Calculated properties

Compound; Symmetry; System; Method; Result; measured
hafnium zirconium titanium oxide (HfZr2TiO8); I-42m, No. 121; +0.8% axial strain in the [001] direction; GGA-PBE; "lattice constant a 5.058 Å; lattice constant c 10.62 Å; density 6.562 g/cm³; mean distance to the nearest neighbour 1.987 Å; shortest distance from Ti to its first shell of neighbours 1.860 Å; longest distance from Ti to its first shell of neighbours 1.860 Å"; -
AsTaO4; Cmmm, No. 65; under an applied pressure of 1.5 GPa; LDA; hole mass (harmonic mean over directions) 1.734 m_e; -
cubic perovskite CsPbCl3; -; -; PET-MAD-S 1.6+D3(BJ) (machine-learned potential); volume 36 Å³ per atom; volume 35.22 Å³/atom (diffraction)
Pb2Si4CGe5; P3m1, No. 156; under an applied pressure of 6 GPa; r2SCAN+rVV10; volume 20 Å³ per atom; -
intermetallic Co3Fe; Pm-3m, No. 221; -; LDA; magnetic moment 1.8 μB per atom; -
cadmium telluride (CdTe); -; -1.2% axial strain in the [110] direction; r²SCAN; electron effective mass 0.09 electron masses; unstrained CdTe (F-43m): electron mass 0.11 m_e (298 K)
rock-salt LaTe; Fm-3m, No. 225; -; GGA-PBE; "mean distance to the nearest neighbour 3.242 Å; lattice constant a 6.484 Å; mean distance from the La site to its 6 nearest neighbours 3.242 Å"; a = 6.435 Å
hafnium tungsten carbide (HfWC); P3m1, No. 156; -; GGA-PBEsol; elastic Debye temperature 383.1 K; -
intermetallic W2Ru3; I4/mmm, No. 139; -; PET-MAD-S 1.6 (machine-learned potential); lowest optical phonon at the zone centre (negative if imaginary) 54.05 cm⁻¹; -
elpasolite Cs2NaYF6; -; -; GGA-PBE; "density 4.208 g/cm³; mean distance to the nearest neighbour 2.425 Å; lattice constant a 9.190 Å; mean distance from the Y site to its 6 nearest neighbours 2.192 Å"; a = 9.057 Å (powder X-ray diffraction)
tin silicide (SnSi2); P3m1, No. 156; -; RPBE; volume 26 Å³ per atom; -
intermetallic IrCo; R-3m, No. 166; (11-20) biaxial strain, ε = -2.4%; GGA-PBEsol; "lattice constant a 2.598 Å; lattice constant c 12.12 Å; density 17.33 g/cm³; mean distance to the nearest neighbour 2.507 Å; shortest distance from Co to its first shell of neighbours 2.507 Å; longest distance from Co to its first shell of neighbours 2.675 Å"; -